crystal & space group & system & theory & remark & result & experiment \\
\hline
Na2Zn3Te4 & P-43m & - & GGA-PBEsol & - & unit-cell parameter a 6.432 angstrom & - \\
rhombohedral K$_5$CuSb$_2$ & No. 166 & $\mathrm{Pb_{Cu}}$, with 25% lead and +1.2% equibiaxial strain parallel to (0001) in the ordered crystal's frame & GGA-PBEsol & - & unit-cell parameter a 5.961 angstrom; unit-cell edge length c 28.06 angstrom; mean distance between the dopant and its 2 nearest neighbours 2.944 angstrom; relative change in volume per atom 0.956 % & - \\
rhombohedral AgP$_2$BiSe$_6$ & No. 148 & - & PBE+D3(BJ) & - & unit-cell parameter a 6.638 angstrom; unit-cell edge length c 38.91 angstrom; density ρ 5.721 g/cc; mean NN distance 2.336 angstrom; mean interlayer distance 6.486 angstrom & a = 6.652, c = 39.615 Å (single crystal, 298 K, single-crystal X-ray diffraction) \\
monoclinic In$_2$Ga$_4$P$_5$As & No. 6 & - & GGA-PBEsol & - & unit-cell parameter a 6.894 angstrom; b-axis length 3.964 angstrom; unit-cell edge length c 9.738 angstrom & - \\
Ga3AlAs4 & Amm2 & - & GGA-PBEsol & - & unit-cell parameter a 4.025 angstrom; b-axis length 8.047 angstrom; unit-cell edge length c 11.37 angstrom & - \\
monoclinic SnGe$_2$Si$_3$N$_8$ & No. 6 & - & GGA-PBE & - & unit-cell parameter a 7.861 angstrom; b-axis length 3.069 angstrom; unit-cell edge length c 7.996 angstrom & - \\
tetragonal Ti$_3$CN$_2$ & No. 139 & - & r²SCAN & - & unit-cell parameter a 3.014 angstrom; unit-cell edge length c 12.85 angstrom; density ρ 5.225 g/cc; mean NN distance 2.121 angstrom; closest atom–atom distance 2.111 angstrom & - \\
Ni2Ge & P63/mmc & Cd substituting for Ge, 25% Cd & GGA-PBE & - & unit-cell parameter a 4.104 angstrom; unit-cell edge length c 5.115 angstrom; mean distance between the dopant and its 11 nearest neighbours 2.633 angstrom; relative change in volume per atom 4.298 % & - \\
InGaSSe & P-6m2 & - & PBE+D3(BJ) & - & unit-cell parameter a 3.805 angstrom; unit-cell edge length c 16.12 angstrom; density ρ 4.859 g/cc; mean NN distance 2.509 angstrom; average distance from Se to its 3 nearest neighbors 2.612 angstrom & - \\
trigonal Te & - & - & GGA-PBEsol & - & unit-cell parameter a 4.315 angstrom; unit-cell edge length c 5.961 angstrom & a = 4.45, c = 5.88 Å (A8) \\
LuScSi2O7 & C2 & Al substituting for Si, 1 in 8 & GGA-PBEsol & - & unit-cell parameter a 6.560 angstrom; b-axis length 8.704 angstrom; unit-cell edge length c 4.755 angstrom; mean distance between the dopant and its 4 nearest neighbours 1.756 angstrom; relative change in volume per atom 1.122 % & - \\
hexagonal Cu$_3$Sn & No. 194 & - & GGA-PBEsol & - & unit-cell parameter a 5.492 angstrom; unit-cell edge length c 4.236 angstrom & - \\
orthorhombic In$_3$GaAs$_3$Bi & No. 38 & $\mathrm{S_{As}}$ (next to 2 Ga and 2 In), site fraction 1/12 & r²SCAN & - & unit-cell parameter a 4.386 angstrom; b-axis length 8.716 angstrom; unit-cell edge length c 12.38 angstrom; mean distance between the dopant and its 4 nearest neighbours 2.695 angstrom; relative change in volume per atom 0.643 % & - \\
hexagonal PtAs & No. 194 & - & r²SCAN & - & unit-cell parameter a 3.878 angstrom; unit-cell edge length c 5.468 angstrom & - \\
monoclinic MgZnGeO$_4$ & No. 12 & $\mathrm{N_{O}}$ (site 1 of 3), doped with 12.5% nitrogen & GGA-PBE & - & unit-cell parameter a 10.37 angstrom; b-axis length 6.144 angstrom; unit-cell edge length c 5.091 angstrom; mean nearest-neighbor distance d$_{NN}$ of the dopant site 1.784 angstrom; relative change in volume per atom 0.501 % & - \\
trigonal Mg$_3$P$_2$ & No. 164 & - & GGA-PBEsol & - & unit-cell parameter a 4.136 angstrom; unit-cell edge length c 6.482 angstrom; density ρ 2.332 g/cc; mean NN distance 2.579 angstrom; closest atom–atom distance 2.518 angstrom & Mg3P2 (cubic, anti-Mn2O3 type, Ia-3): density = 2.06 g/cm³ \\
α-SnS & No. 62 & $\mathrm{In_{Sn}}$, doped with 12.5% indium & rev-vdW-DF2 & - & unit-cell parameter a 11.43 angstrom; b-axis length 4.007 angstrom; unit-cell edge length c 4.248 angstrom; mean distance between the dopant and its 3 nearest neighbours 2.717 angstrom; relative change in volume per atom -1.317 % & - \\
tetragonal Sc$_3$P$_2$ & No. 83 & $\mathrm{As_{P}}$ (8-fold site), doped with 12.5% arsenic & GGA-PBE & - & unit-cell parameter a 10.14 angstrom; unit-cell edge length c 3.777 angstrom; mean distance between the dopant and its 8 nearest neighbours 2.874 angstrom; relative change in volume per atom 0.944 % & - \\
CdZnTe2 & P3m1 & Ga substituting for Zn (site 3 of 3), 1 in 9 & r²SCAN & - & unit-cell parameter a 4.489 angstrom; unit-cell edge length c 22.15 angstrom; mean distance between the dopant and its 4 nearest neighbours 2.821 angstrom; relative change in volume per atom 1.096 % & - \\
CuAu-ordered InGaSb$_2$ & No. 115 & - & GGA-PBEsol & - & unit-cell parameter a 4.458 angstrom; unit-cell edge length c 6.347 angstrom & - \\
trigonal ScGe$_2$SbS$_5$ & No. 156 & - & rev-vdW-DF2 & - & unit-cell parameter a 3.808 angstrom; unit-cell edge length c 15.31 angstrom; density ρ 4.079 g/cc; mean NN distance 2.628 angstrom; mean interlayer distance 15.31 angstrom & - \\
gamma-CuI & No. 216 & - & GGA-PBEsol & - & unit-cell parameter a 5.933 angstrom; density ρ 6.058 g/cc; mean NN distance 2.569 angstrom; average distance from I to its 4 nearest neighbors 2.569 angstrom & a = 6.051 Å (marshite, sphalerite type, 299 K, X-ray diffraction), density = 5.63 g/cm³ (298 K) \\
rock-salt CdTe & No. 225 & - & GGA-PBE & - & unit-cell parameter a 6.127 angstrom; density ρ 6.931 g/cc; mean NN distance 3.063 angstrom; closest atom–atom distance 3.063 angstrom & CdTe (cubic, F-43m): density = 5.86 g/cm³ \\
rhombohedral In$_2$GaAlO$_6$ & No. 146 & $\mathrm{Si_{Ga}}$, site fraction 1/4 & GGA-PBE & - & unit-cell parameter a 5.256 angstrom; unit-cell edge length c 13.72 angstrom; mean distance between the dopant and its 6 nearest neighbours 1.859 angstrom; relative change in volume per atom -0.516 % & - \\
hexagonal LuGaO$_3$ & No. 185 & - & r²SCAN & - & unit-cell parameter a 5.933 angstrom; unit-cell edge length c 11.62 angstrom & - \\
rhombohedral AgTaO$_3$ & No. 167 & - & GGA-PBEsol & - & unit-cell parameter a 5.477 angstrom; unit-cell edge length c 13.80 angstrom & - \\
tetragonal YNi$_2$B$_2$C & No. 139 & $\mathrm{Ti_{Y}}$, site fraction 1/5 & GGA-PBEsol & - & unit-cell parameter a 3.450 angstrom; unit-cell edge length c 10.40 angstrom; mean distance between the dopant and its 4 nearest neighbours 2.292 angstrom; relative change in volume per atom -2.314 % & - \\
4H-SiC & - & $\mathrm{Ga_{Si}}$ (site 2 of 2), site fraction 1/16 & GGA-PBEsol & - & unit-cell parameter a 3.086 angstrom; unit-cell edge length c 10.16 angstrom; mean distance between the dopant and its 4 nearest neighbours 1.989 angstrom; relative change in volume per atom 1.151 % & - \\
tetragonal LiMnAs & No. 129 & - & GGA-PBEsol & not the ground state & unit-cell parameter a 3.820 angstrom; unit-cell edge length c 6.145 angstrom; density ρ 5.066 g/cc; mean NN distance 2.425 angstrom; closest atom–atom distance 2.370 angstrom & LiMnAs (LiMnP type, P4/nmm): density = 4.02 g/cm³ (measured density) \\
γ-TiFeH$_2$ & No. 65 & $\mathrm{Al_{Fe}}$, doped with 12.5% aluminum & GGA-PBEsol & doubtful & unit-cell parameter a 6.137 angstrom; b-axis length 7.052 angstrom; unit-cell edge length c 2.742 angstrom; mean distance between the dopant and its 5 nearest neighbours 2.028 angstrom; relative change in volume per atom 3.088 % & - \\
tetragonal La$_2$AuAgAl$_6$ & No. 99 & - & GGA-PBEsol & - & unit-cell parameter a 4.344 angstrom; unit-cell edge length c 10.88 angstrom; density ρ 6.025 g/cc; mean NN distance 2.668 angstrom; average distance from Ag to its 5 nearest neighbors 2.555 angstrom & - \\
Zr3TaAl2C2 & P3m1 & N substituting for C (next to 6 Zr), 1 in 8 & GGA-PBEsol & - & unit-cell parameter a 3.216 angstrom; unit-cell edge length c 14.33 angstrom; mean distance between the dopant and its 6 nearest neighbours 2.246 angstrom; relative change in volume per atom -0.774 % & - \\